Pd3Sn (space group P63/mmc) was studied in DFT (r2SCAN), where its ΔHf equals -0.5 eV per atom.
Mn2O3 (space group Ia-3) was studied in DFT (PBEsol), where its shear modulus (VRH average) equals 67.72 GPa, its Hill Young's modulus EH equals 181.5 GPa, its C11 equals 280.5 GPa, its C12 equals 144.1 GPa, its C44 equals 67.38 GPa and its largest atomic spin magnetic moment equals 3.448 μB. As measured, Mn2O3 (Pbca) has an ordered moment of 3.3 μB (for Mn, 2 K, neutron powder diffraction).
CoRuSi4 (space group R-3m) was studied in AM05 (remark: doubtful: it includes the strain energy of another functional's geometry), where its ΔHf equals -0.4 eV per atom.
GaLaO3 (space group Imma) was studied in hybrid DFT (HSE06), where its theoretical Eg (direct) equals 5.345 eV. In the lab, GaLaO3 (Pnma) shows a band gap of 4.4 eV.
Within DFT (r2SCAN), Co2CaBa3O8 (space group P-3m1) (remark: not the ground state) is found to have a volume of 16 Å³/atom.
PtPd5Lu2Si (space group Cm) was studied in DFT (r2SCAN), where its mean distance d_avg of the 15 nearest atoms from the Lu site equals 3.136 angstrom.
Within hybrid DFT (HSE06), K2NiF4-type Ca2GeO4 (space group I4/mmm) is found to have a ΔHf of -2.6 eV per atom.
Within PET-MAD-S 1.6 (machine-learned potential), Ni2CoWMoSi4 (space group C2) (16 GPa) is found to have a volume of 13 Å³/atom.
Within PBEsol+DMFT, NbHfSe3Te (space group P3m1) is found to have a maximum PM-phase persistent d-shell moment of 0.273 μB, a largest instantaneous d-shell magnetic moment of 1.763 μB and a mass enhancement m*/m of 1.184.
Within DFT (r2SCAN), Cr2ZrS4 (space group C2/m) (spins alternating (001) planes) is found to have a volume of 18 Å³/atom.
Sr2GaO3Br (space group P4/nmm) (at 9 GPa) was studied in vdW-DF3-opt1, where its theoretical electronic band gap equals 2.7 eV.
CO2 (space group Cmce) was studied in optB88-vdW, where its shear modulus (VRH average) equals 6.32 GPa, its Hill Young's modulus EH equals 16.17 GPa and its Poisson's ratio (Voigt–Reuss–Hill average) equals 0.279. As measured, CO2 (Pa-3) has a Poisson's ratio of 0.26 (80 K). As measured, CO2 (solid, Pa-3) has a Young's modulus of 13.12 GPa (80 K).
Within DFT (r2SCAN), Al4CuCo3 (space group Pmmm) (fixed Rh3CuAl4 cell) is found to have a magnetic moment of 0.3 μ_B/atom.
Within TASK, double perovskite TaAlSr2O6 (space group Fm-3m) is found to have an optical transition energy (median) of 11.20 eV.
Within rev-vdW-DF2+SOC, AmOBr (space group P4/nmm) is found to have a magnetic moment of 1.9 μ_B/atom.
Fe3Si2 (space group R-3m) (biaxial ε∥ = -0.75%, (0001) plane) was studied in DFT (PBEsol), where its εzz (z normal to the (0001) plane) equals 0.467 %.
MoCl3 (space group Pm-3m) was studied in DFT (r2SCAN), where its refractive index at 193 nm equals 1.471.
Within TASK, SnHgK2S2Te2 (space group Fmm2) is found to have a theoretical electronic band gap of 0.9 eV.
WAgCoCu (space group F-43m) was studied in PBEsol+SOC (remark: doubtful), where its magnetic moment equals 0.2 μ_B/atom.
Sn3SeTe2 (space group I4/mmm) was studied in DFT (r2SCAN), where its unit-cell edge length a equals 4.431 angstrom, its c-axis length equals 18.75 angstrom, its density equals 6.229 g cm⁻³, its mean NN distance equals 3.067 angstrom, its min. Sn–1NN distance equals 2.998 angstrom and its largest Sn–ligand distance in the first coordination shell equals 3.222 angstrom.
LuRu2GaC (space group Cmcm) was studied in GAM (remark: doubtful: it includes the strain energy of another functional's geometry), where its ΔHf equals -0.2 eV per atom.
Within DFT (PBEsol), BiBa4O6 (space group R-3c) (biaxial ε∥ = -2.4%, (10-10) plane) is found to have a N(E) within ~0.4 eV of EF of 0.235 states/eV per atom, an E(ε) − E(0) of 9.882 meV atom⁻¹ and a mean in-plane normal stress in the tension-positive convention of -3.690 GPa.
Within v2-sregTM, Ir2MnV (space group P4/mmm) (remark: doubtful) is found to have a magnetic moment of 0.4 μ_B/atom.
Al5C3N (space group P63mc) was studied in PET-MAD-S 1.6+D3(BJ) (machine-learned potential), where its volume equals 11 Å³/atom. As measured, it has a volume of 11.22 Å³/atom (diffraction).
Within DFT (r2SCAN), PdPtGeSi (space group Pm) (-1% [001] uniaxial strain) is found to have a unit-cell edge length a of 5.738 angstrom, a b-axis lattice constant of 3.590 angstrom, a c-axis length of 6.053 angstrom, a density of 10.71 g cm⁻³, a mean NN distance of 2.460 angstrom and a min. Pt–1NN distance of 2.399 angstrom.
Within hybrid DFT (HSE06), Tl2PdIr2FeTi2 (space group P-4m2) is found to have a theoretical electronic band gap of 0.0 eV.
LiCsO8BrCl (space group R3m) was studied in DFT-LDA, where its volume equals 14 Å³/atom.
Within EAM (force field), Ni3Pt2Co2 (space group C2/m) is found to have a lowest zone-center optical phonon frequency (negative if imaginary) of 83.21 1/cm.
Ga3Sr4Si (space group Pmm2) was studied in PET-MAD-S 1.6 (machine-learned potential), where its ΔHf equals -0.5 eV per atom.
Within DFT-LDA, Ni3PtSi2 (space group P-6m2) (1.5 GPa) is found to have a theoretical electronic band gap of 0.0 eV.
Within EAM (force field), Al4Ag5 (space group Immm) (remark: without LO-TO splitting) is found to have a highest-frequency Γ mode without LO–TO splitting of 254 1/cm.
Hg2Mg2SSe3 (space group P3m1) was studied in PET-MAD-S 1.6 (machine-learned potential), where its shear modulus (VRH average) equals 16.33 GPa, its Hill Young's modulus EH equals 44.04 GPa, its C11 equals 71.26 GPa, its C12 equals 40.41 GPa, its C13 equals 32.90 GPa and its C33 equals 80.26 GPa.